First-principles data

* MoN in Pnma, -1.6% strain applied along the [001] axis: PET-MAD-S 1.6 (machine-learned potential) volume 10.0 Å³ per atom [observed: unstrained MoN (P63mc): volume 10.01 Å³/atom (diffraction)]
* BaVAsO6 in P-31c: HSE volume 13.7 Å³ per atom
* BiAs2InSe2Te4 in Pm, +3% biaxial strain parallel to (001): r²SCAN+rVV10 volume 30.0 Å³ per atom
* CdCuNaS2 in P3m1, pressurized to 3 GPa: GGA-PBEsol volume 18.6 Å³ per atom
* C3H3BrN2S3 in P21/m: rVV10 volume 16.0 Å³ per atom
* COTe in R3m: r²SCAN+D3(BJ) volume 27.5 Å³ per atom
* CoNbSi in R-3m: GGA-PBEsol volume 14.9 Å³ per atom
* SnMgBr6 in R-3: r²SCAN volume 28.8 Å³ per atom
* HgCd4STe4 in R3m: Stillinger-Weber (force field) volume 31.9 Å³ per atom
* C14H10P2 in P21/c: rVV10 volume 11.1 Å³ per atom
* LaPtAuPb2 in P4/nmm: PET-MAD-S 1.6 (machine-learned potential) volume 25.2 Å³ per atom
* AlAuTeSe in P4mm: r²SCAN volume 22.4 Å³ per atom